First-principles data

formula  space group  system  functional  result  measured
CrMnO4  Cmmm  +1.6% uniaxial strain parallel to [001]  PBE  cell volume per atom 9.6 Å3/atom  unstrained CrMnO4 (Cmcm): volume = 12.84 Å³/atom (298 K, diffraction)
KAgTe  P4/nmm  -  PBEsol  lowest Γ-point phonon frequency excluding acoustic modes (imaginary reported as negative) 15.26 1/cm  -
Mg2CdZn5O8  Cm  -1% biaxial strain in the (001) plane  LDA  m_e* 0.21 m_0  -
lead zirconate  P4mm  biaxial ε_∥ = +0.75%, (100) plane  CHGNet 0.3.0 (machine-learned potential)  strain energy per atom 0.954 meV per atom; average in-plane normal stress (+ tensile, − compressive) 1.308 GPa  -